Calculations on SrAgNbO4 in Cmcm with r2SCAN meta-GGA yield a calculated Eg of 2.56 eV. Calculations on CuSrAsF7 in No. 2 with r2SCAN meta-GGA yield a calculated Eg of 2.52 eV. With HSE06 hybrid DFT, we obtain for BiLiS2 in No. 62 a calculated Eg of 2.21 eV. Calculations on tetragonal CoBiO3 with HSE06 hybrid DFT yield a calculated Eg of 2.88 eV. Measurements on it find a band gap of 1.7 eV (tetragonal perovskite, powder, soft X-ray emission and absorption). With HSE06 hybrid DFT, we obtain for Ra2SiO4 in No. 12 a calculated Eg of 5.30 eV. With G0W0 with spin-orbit coupling, we obtain for Al2GeO5 in No. 15 a calculated Eg of 7.42 eV. Calculations on BiPbOF3 in No. 129 with HSE06 hybrid DFT yield a calculated Eg of 4.28 eV. With r2SCAN meta-GGA, we obtain for AlAu2Ca in No. 62 a calculated Eg of 0.00 eV. With r2SCAN+rVV10, we obtain for BiInWSe5 in P-1 a calculated Eg of 0.39 eV. With HSE06+D3, we obtain for Bi2Cu2Se5 in P-3m1 a calculated Eg of 0.00 eV. Calculations on TlRbI2Br2 in No. 15 with HSE06 hybrid DFT yield a calculated Eg of 2.32 eV. Calculations on SnMo2SrAs6 in No. 1 with r2SCAN meta-GGA yield a calculated Eg of 0.00 eV.